Calculated properties

| Formula | Symmetry | Functional | Result | experimental value |
|---|---|---|---|---|
| Zr4Co3In16 | P4/mmm | r²SCAN | ⟨V_Bader⟩(Zr) 18.0 Å3; ⟨V_Bader⟩(Co) 14.9 Å3; ⟨V_Bader⟩(In) 22.9 Å3 | - |
| LaYPd4 | #63 | r²SCAN | CIE 1976 lightness 73; a* value 0.00; colour coordinate b* -1; chroma in the CIE L*a*b* colour space 1 | - |
| MgZn3Te4 | #121 | HSE | calculated band gap 2.46 eV | MgZn3Te4 (alloy, F-43m): band gap = 2.4 eV (UV-vis-NIR transmittance) |
| Ca4Pt | #64 | r2SCAN+rVV10 | ρλ figure of merit along the worst transport axis 34.2 ×10⁻¹⁶ Ω m² | - |
| ZrPTe | #71 | r²SCAN | bulk modulus 74 GPa | - |
| Rh3In4 | R-3m | r²SCAN | DOS(EF) 0.47 per eV per atom | - |
| Li3CeY2Se6 | C2/m | r²SCAN | formation energy -1.95 eV/atom | - |
| Y2Ti2Ge2N | #139 | r²SCAN | DOS(EF) 0.54 per eV per atom | - |
| Ti2AuAl | #123 | r²SCAN | N(EF) with SOC 0.53 per eV per atom | - |
| NiPNO5 | #31 | r2SCAN+U+rVV10 | electric field gradient Vzz at N -11.7 ×10²¹ V/m²; quadrupole asymmetry parameter for nitrogen 0.13; magnitude of the N quadrupole coupling constant 5.77 MHz; highest N NQR frequency 4.52 MHz | - |
| Sc2CuIn8 | P4/mmm | r²SCAN | electric field gradient Vzz at Sc -0.23 ×10²¹ V/m²; quadrupole asymmetry parameter for scandium 0.00; magnitude of the Sc quadrupole coupling constant 1.22 MHz; highest Sc NQR frequency 0.262 MHz; electric field gradient Vzz at Cu 0.87 ×10²¹ V/m²; quadrupole asymmetry parameter for copper 0.00 | - |
| MnNiZn6 | P4/mmm | r²SCAN | magnetization M 0.00 μ_B/atom | - |